First-principles data

formula & space group & case & functional & remark & result & measured \\
\hline
V4C3 & Cmmm & - & r2SCAN+rVV10 & doubtful: it includes the strain energy of another functional's geometry & energy of formation -0.63 eV per atom & - \\
Zr3PbO8 & C222 & - & r²SCAN & - & energy of formation -2.98 eV per atom & - \\
Fe2CrCSn & P4/mmm, No. 123 & uniaxial [001] strain of -1.5% & r²SCAN & - & lattice constant a 3.914 Å; lattice constant c 4.000 Å; density 7.977 g/cm³; mean distance to the nearest neighbour 2.128 Å; shortest distance from Fe to its first shell of neighbours 1.957 Å; longest distance from Fe to its first shell of neighbours 1.957 Å & - \\
CoAsS & Pmn21, No. 31 & - & PBEsol & - & density of states within about 0.2 eV of the Fermi level 0.087 states/eV per atom & - \\
Mg2S3O & P21, No. 4 & - & HSE06 & - & calculated band gap 2.80 eV & - \\
GaAl2P3 & I-4m2, No. 119 & -2% equibiaxial strain in (001) & MS-B86bl & - & calculated smallest direct gap 2.254 eV & - \\
ordered Mg0.75Zn0.25Se0.5Te0.5 & R3m, No. 160 & - & PET-OMat-S (machine-learned potential) & - & lowest optical phonon at the zone centre (negative if imaginary) 31.37 cm⁻¹ & - \\
Cu3Sn & P63/mmc, No. 194 & -2% equibiaxial strain in (0001) & HSE06 & doubtful & density of states within about 0.2 eV of the Fermi level 0.174 states/eV per atom; energy relative to the unstrained cell 6.584 meV/atom & - \\
Cs2ZnSi & Cmcm, No. 63 & - & MS-B86bl & - & volume 40.8 Å³ per atom & - \\
CsInBr2 & R-3m, No. 166 & - & PET-MAD-S 1.6 (machine-learned potential) & - & volume 41.8 Å³ per atom & - \\
Na5HBr3F & Cm, No. 8 & - & PBEsol & - & lowest optical phonon at the zone centre (negative if imaginary) 39.42 cm⁻¹; mean electronic relative permittivity 2.817; long-wavelength refractive index (mean over directions) 1.678 & - \\
Al3PAsSb & P3m1, No. 156 & +0.8% equibiaxial strain in (11-20) & PBEsol & - & lowest optical phonon at the zone centre (negative if imaginary) 52.45 cm⁻¹; mean lattice thermal conductivity at 300 K 26.50 W/(m K); lattice thermal conductivity across the c axis at 300 K 30.38 W/(m K); lattice thermal conductivity along the c axis at 300 K 18.74 W/(m K); mean lattice thermal conductivity at 300 K with a single isotope of each element 26.84 W/(m K) & - \\
Ca5B3O9F & Cm, No. 8 & - & r²SCAN & - & volume 12.6 Å³ per atom & volume 12.59 Å³/atom (diffraction) \\
Ni3Ga & Pm-3m & - & MACE-MPA-0 (machine-learned potential) & without LO-TO splitting & top optical phonon 252 cm⁻¹ & - \\
Ca4NPTe & Cmcm, No. 63 & - & HISS & - & calculated band gap 1.93 eV & - \\
CoPt8 & I4/mmm & - & PET-OMat-S (machine-learned potential) & - & shear modulus (Hill average) 65.62 GPa; Young's modulus (Hill average) 179.5 GPa; elastic constant C11 325.5 GPa; elastic constant C12 154.5 GPa; elastic constant C13 197.6 GPa; elastic constant C33 280.1 GPa & - \\